Al₃PSb₂ (space group #156), P = 1.5 GPa / PET-OMAD-S (machine-learned potential) / cell volume per atom: 25 Å3/atom
Sc₄HfTiIr₆ (space group #12), +1% (100) biaxial strain, out-of-plane dimension fixed / PET-OMat-S (machine-learned potential) (remark: without LO-TO splitting) / maximum zone-center phonon frequency (no LO-TO splitting): 272 cm^-1
PbB₂SnO₆ (space group #148) / DFT-LDA / directionally averaged hole effective mass (harmonic mean): 1.894 m₀
ordered Si₀.₅Ge₀.₅ (space group #44), -2.4% (001) biaxial strain, out-of-plane dimension fixed / Tersoff (force field) (remark: without LO-TO splitting) / maximum zone-center phonon frequency (no LO-TO splitting): 543 cm^-1; vs measured: Si0.5Ge0.5 (diamond-type random alloy, Fd-3m): highest zone-centre phonon = 490 cm⁻¹ (film, 300 K, Raman scattering)
CaLa₃ (space group #187) / GGA-PBEsol / calculated bandgap energy: 0.0 eV
InAl5 (space group Pmmm), on the lattice of AgAl5 / PET-OMat-S (machine-learned potential) (remark: without LO-TO splitting) / maximum zone-center phonon frequency (no LO-TO splitting): 335 cm^-1
InAl₆Sb₇ (space group #160) / GGA-PBEsol / B_0: 52 GPa
AgF (space group P63/mmc) / r²SCAN / lattice parameter a: 3.155 angstrom / c: 6.576 angstrom / ρ: 7.434 g/cc / mean NN distance: 2.454 angstrom / minimum first-shell coordination distance d_min of F: 2.454 angstrom / distance from F to its farthest first-shell neighbor: 2.454 angstrom; vs measured: AgF (rock salt (B1), Fm-3m): density = 7.076 g/cm³
Zn₂PBr (space group #122), -1.5% strain applied along the [001] axis / r²SCAN+D3(BJ)-ATM / cell volume per atom: 23 Å3/atom
Ba₂CdB₂O₆ (space group #12), +1% strain applied along the [010] axis / RS-DDH / calculated min. direct gap: 6.204 eV
tetragonal PbTiO3 (space group P4mm), +2% biaxial strain in the (100) plane / HISS / calculated min. direct gap: 4.364 eV
LaVO₄ (space group #88), P = 1.5 GPa / HSE / calculated bandgap energy: 4.7 eV; vs measured: LaVO4 (monoclinic monazite, P21/c) at ambient pressure: band gap = 3.5 eV (powder)